First-principles data

AsNi₂P [P6̄m2, no. 187] by r²SCAN -> density of electronic states g(E) within roughly 0.2 eV on either side of the Fermi level 0.415 states/eV per atom
SSn, two-dimensional structure, on the lattice of SnSe by HSE06@PBE -> E_vac − E_CBM 3.25 eV
MnFeGa4O8 [F-43m] by GGA-PBEsol (remark: not the ground state) -> unit-cell edge length a 8.414 Å, crystal density 5.772 g/cm3, average nearest-neighbor distance 1.997 Å, shortest O nearest-neighbour distance 1.992 Å, longest O bond length in the first coordination shell 2.012 Å
Zr2V3Pb3Si [P-62m] by GGA-PBE -> unit-cell edge length a 8.480 Å, lattice parameter c 5.730 Å
CaMg₃O₈ [R3̄, no. 148] by r²SCAN (remark: doubtful: it includes the strain energy of another functional's geometry) -> formation energy -1.97 eV/atom
HfSi₄Ti₃ [Pmmm, no. 47], -0.5% biaxial strain in the (001) plane by GGA-PBE -> density of electronic states g(E) within roughly 0.2 eV on either side of the Fermi level 0.573 states/eV per atom, E_strained − E_unstrained 0.474 meV per atom, half-trace of the in-plane stress tensor (compression negative) -0.894 GPa
2H-Te₂W by HSE -> computed minimum vertical band gap 1.503 eV
K₄P₂Zn [R3̄m, no. 166] by GGA-PBEsol (remark: doubtful) -> static k value 8.5
MoN₂Ta [P3̄m1, no. 164] by WC (remark: doubtful: it includes the strain energy of another functional's geometry) -> formation energy -1.06 eV/atom
HfSSe [P3m1], +3% shear strain between [1-100] and [11-20] by PBE+D3(BJ) (remark: without LO-TO splitting) -> maximum zone-center phonon frequency (no LO-TO splitting) 305 cm⁻¹
WS2 [P63/mmc], +3.6% biaxial strain in the (0001) plane by PBEsol0 -> computed E_gap 1.70 eV; vs measured: unstrained WS2 (layer-type, P63/mmc): band gap 1.35 eV
CdSeTeZn [R3m, no. 160] by GGA-PBEsol -> V/N 27.9 Å³ per atom
BrMoTe [F4̄3m, no. 216] by HSE06@PBE -> computed minimum vertical band gap 1.223 eV
ZrGa2-type Al₂Ti, +2% uniaxial strain along [010] by GGA-PBE -> longest Ti bond length in the first coordination shell 3.053 Å, average transverse strain -0.427 %
AsBGaP [R3m, no. 160], -0.75% uniaxial strain along [1-100] by rev-vdW-DF2 (remark: without LO-TO splitting) -> maximum zone-center phonon frequency (no LO-TO splitting) 699 cm⁻¹
simple cubic Sb, at 1.5 GPa by RPBE -> N(EF) 0.486 states/eV per atom, mean magnitude of the group velocity on the Fermi surface 15.96 10⁵ m/s
O₆SnSr₂Ti [Fm3̄m, no. 225] by SevenNet-l3i5 (machine-learned potential) -> V/N 13.1 Å³ per atom
In2SeS [P-6m2], +0.8% biaxial strain in the (0001) plane by PBE+D3 -> E_strained − E_unstrained 0.898 meV per atom, half-trace of the in-plane stress tensor (compression negative) 0.632 GPa
As₄Cu₄Sn [P4̄3m, no. 215] by GGA-PBE -> density of electronic states g(E) within roughly 0.2 eV on either side of the Fermi level 0.505 states/eV per atom
AsGa₃NP [P3m1, no. 156], on the lattice of Al3NPAs by GGA-PBEsol -> density of electronic states g(E) within roughly 0.2 eV on either side of the Fermi level 0.083 states/eV per atom, polycrystalline shear modulus in the Voigt-Reuss-Hill approximation 45.54 GPa, E_VRH 118.4 GPa, elastic modulus C11 155.7 GPa, elastic modulus C12 69.93 GPa, elastic modulus C13 57.94 GPa
SSiZr [P4/nmm, no. 129] by MACE-MPA-0+D3(BJ) (machine-learned potential) -> V/N 16.3 Å³ per atom; vs measured: volume 16.95 Å³/atom (diffraction)
In₃NiPd [P3m1, no. 156], -0.75% uniaxial strain along [11-20] by MACE-MPA-0 (machine-learned potential) -> E_strained − E_unstrained 0.320 meV per atom, uniaxial tensile stress (negative in compression) -0.702 GPa
half-Heusler AsLiZn by PBE+D3(BJ) -> computed E_gap 0.75 eV; vs measured: band gap 1.51 eV
Ba₃O₉SnTi₂ [P4/mmm, no. 123] by GGA-PBE -> crystal density 6.311 g/cm3, average nearest-neighbor distance 2.178 Å, unit-cell edge length a 4.078 Å, lattice parameter c 12.19 Å, mean bond length between the Ba site and its 12 nearest neighbours 2.880 Å
NbO₆Pb₂Ti [P4/mmm, no. 123] by SevenNet-0 (machine-learned potential) -> softest optical mode frequency at q = 0 (negative if unstable) -90.35 cm⁻¹
AgNi [R3̄m, no. 166] by r²SCAN -> mean magnitude of the group velocity on the Fermi surface 3.928 10⁵ m/s, maximum site-projected spin moment 0.642 μ_B
Sc3Al2N5 [Immm], +1.5% shear strain between [100] and [001] by GGA-PBEsol -> computed E_gap 0.47 eV
Cd₄S₃Se [P3m1, no. 156] by r²SCAN -> V/N 26.3 Å³ per atom
CuIn2SnO6 [P-6m2], on the lattice of CdIn2SnO6 by r²SCAN (remark: doubtful) -> near-EF spin polarization -55.68 %
AsTe [Fm3̄m, no. 225] by GGA-PBE -> unit-cell edge length a 5.923 Å, crystal density 6.474 g/cm3, average nearest-neighbor distance 2.962 Å, shortest As nearest-neighbour distance 2.962 Å, longest As bond length in the first coordination shell 2.962 Å
K2CuMnF6 [Fm-3m] by GGA-PBEsol -> crystal density 3.825 g/cm3, average nearest-neighbor distance 2.179 Å, unit-cell edge length a 8.140 Å, mean bond length between the Cu site and its 6 nearest neighbours 2.077 Å
Ge₃Sc₂Se₃Te₃ [C2/m, no. 12] by SevenNet-0 (machine-learned potential) -> softest optical mode frequency at q = 0 (negative if unstable) -105.1 cm⁻¹